When manganese cobalt phosphide (MnCo3P4) (No. 6) is calculated with DFT (r2SCAN), the electric field gradient Vzz at Mn is -3.08 ×10²¹ V/m², the asymmetry parameter η of the Mn EFG tensor is 0.68, the unsigned quadrupole coupling constant (QCC) of Mn is 24.6 MHz and the highest nuclear quadrupole resonance frequency of manganese is 6.86 MHz.
We ran DFT (r2SCAN) on intermetallic Pu2RuPb (No. 123) and found that its occupation n_6d per Pu atom is 2.3, its band center ε_6d − EF of occupied Pu states is -2.26 eV, its occupation n_5f per Pu atom is 5.3, its band center ε_5f − EF of occupied Pu states is -1.29 eV, its occupation n_4d per Ru atom is 7.2 and its band center ε_4d − EF of occupied Ru states is -2.34 eV.
We ran r2SCAN+rVV10 on C16H17N3O2 (No. 2) and found that its closest H–N contact distance is 1.01 Å, its closest C–H contact distance is 1.08 Å, its closest C–O contact distance is 1.24 Å, its closest C–N contact distance is 1.33 Å and its closest C–C contact distance is 1.38 Å.
When intermetallic Ba3Co4Sn16 (No. 139) is calculated with DFT (r2SCAN), the average volume per atom is 26 A^3/atom.
We ran r2SCAN+U on Cu3La6O16Sr2Ti (No. 65) and found that its net magnetization is 0.0 μB per atom.
We ran r2SCAN+rVV10 shifted to the HSE06 gap on Sr(OH)2·H2O (No. 26) and found that its direct absorption onset at α = 1 μm⁻¹ is 6.46 eV, its computed blueshift of the absorption onset from the bandgap is 0.13 eV, its direct absorption onset at α = 10 μm⁻¹ is 7.71 eV, its direct-transition absorption coefficient α(589 nm) is 0.00 per μm and its ideal solar cell efficiency for a 0.5 μm thick absorber with direct absorption only is 0.0 %.
We ran DFT (r2SCAN) on intermetallic Ta6Cr5Al (No. 71) and found that its worst-axis ρ0λ is 22.2 ×10⁻¹⁶ Ω m².
We ran r2SCAN+rVV10 on BF7Ge2 (No. 62) and found that its pressure coefficient of the band gap dE_g/dP is -35.5 meV/GPa, its computed band gap volume deformation potential is 0.81 eV, its computed dE_g^dir/d ln V is 0.87 eV and its bulk modulus is 22.9 GPa.
When Ca2IO6Os (No. 12) is calculated with DFT (r2SCAN), the energy above the hull (EAH) is 36 meV/atom, the E_coh per atom is 4.94 eV/atom, the mass density is 5.53 g/cm³ and the DFT+SOC formation energy is -1.884 eV/atom.
When potassium samarium protactinium selenide (K2Sm2PaSe6) (No. 12) is calculated with r2SCAN+rVV10, the mean atoms-in-molecules (AIM) charge on K is 0.82 e, the mean atoms-in-molecules (AIM) charge on Sm is 1.87 e, the mean atoms-in-molecules (AIM) charge on Pa is 2.11 e and the mean atoms-in-molecules (AIM) charge on Se is -1.25 e.
We ran hybrid DFT (HSE06) on rubidium nickel manganese bromide (Rb2NiMnBr6) (No. 225) and found that its highest Mn on-site moment magnitude within atom-centered spheres is 4.48 μ_B and its highest Ni on-site moment magnitude within atom-centered spheres is 1.61 μ_B.
We ran r2SCAN+rVV10 on cobalt niobium telluride (CoNbTe2) (No. 64) and found that its Co 3d projected DOS at the Fermi level (states/eV per Co atom) is 0.83, its Nb 4d projected DOS at the Fermi level (states/eV per Nb atom) is 0.83, its Te 5s projected DOS at the Fermi level (states/eV per Te atom) is 0.008 and its Te 5p projected DOS at the Fermi level (states/eV per Te atom) is 0.20.
When Li2AgLaBr6 (R3) is calculated with r2SCAN+rVV10, the mean atoms-in-molecules (AIM) charge on Li is 0.91 e, the mean atoms-in-molecules (AIM) charge on Ag is 0.55 e, the mean atoms-in-molecules (AIM) charge on La is 2.02 e and the mean atoms-in-molecules (AIM) charge on Br is -0.73 e.
We ran DFT (r2SCAN) on HfPS (No. 71) and found that its electric field gradient Vzz at Hf is -5.28 ×10²¹ V/m², its asymmetry parameter η of the Hf EFG tensor is 0.09, its unsigned quadrupole coupling constant (QCC) of Hf is 431 MHz, its highest nuclear quadrupole resonance frequency of hafnium is 92.2 MHz, its electric field gradient Vzz at P is 8.16 ×10²¹ V/m² and its asymmetry parameter η of the P EFG tensor is 0.46.
We ran DFT (r2SCAN) on intermetallic Li4Hg (No. 87) and found that its CIE 1976 lightness is 92, its a* (CIELAB colour) is -3, its b* (CIELAB color) is 13 and its C*ab is 14.
We ran r2SCAN+rVV10 on C8H5F (No. 14) and found that its average volume per atom is 10 A^3/atom.
When LiTi2(PO4)3 (R-3c) is calculated with DFT (r2SCAN), the average volume per atom is 12 A^3/atom. Measurements on it find a volume of 12.11 Å³/atom (diffraction).
We ran r2SCAN+U on Cr2O5 (P212121) and found that its occupation n_3d per Cr atom is 3.9, its band center ε_3d − E_VBM of occupied Cr states is -3.99 eV, its occupation n_2p per O atom is 4.7 and its band center ε_2p − E_VBM of occupied O states is -3.25 eV.
When zirconium bismuth sulfide (Zr5Bi3S) (No. 193) is calculated with DFT (r2SCAN), the mean atoms-in-molecules (AIM) charge on Zr is 1.18 e, the mean atoms-in-molecules (AIM) charge on Bi is -1.45 e and the mean atoms-in-molecules (AIM) charge on S is -1.55 e.
When cerium copper bromide (CeCuBr6) (No. 12) is calculated with r2SCAN+rVV10, the energy separation to the next valence band of the same spin is 0.01 eV.
We ran r2SCAN+rVV10 on cesium protactinium iodide (Cs2PaI8) (No. 12) and found that its electronic density of states N(EF) with SO coupling is 0.17 per eV per atom.
We ran DFT (r2SCAN) on manganese zirconium selenide (MnZr2Se4) (No. 12) and found that its unscreened plasma frequency is 2.39 eV, its square root of the mean-square Fermi velocity is 4.05 ×10⁵ m/s, its interconnect figure of merit ρλ is 36.9 ×10⁻¹⁶ Ω m², its lowest Drude plasma frequency is 1.55 eV, its maximum Drude plasma frequency is 3.02 eV and its resistivity scaling figure of merit ρλ for the best axis is 22.9 ×10⁻¹⁶ Ω m².
We ran r2SCAN+rVV10 shifted to the HSE06 gap on rubidium potassium neptunium telluride (Rb3KNp2Te6) (No. 12) and found that its static index of refraction (electronic only) is 2.53, its high-frequency dielectric constant is 6.38, its refractive index at 589 nm is 2.71, its long-wavelength Δn is 0.342, its birefringence at a wavelength of 589 nm is 0.521 and its direct absorption onset at α = 1 μm⁻¹ is 1.22 eV.
When intermetallic Y3Pd8Zn (No. 160) is calculated with DFT (r2SCAN), the closest Pd–Pd contact distance is 2.66 Å, the closest Pd–Zn contact distance is 2.79 Å and the closest Y–Pd contact distance is 2.95 Å.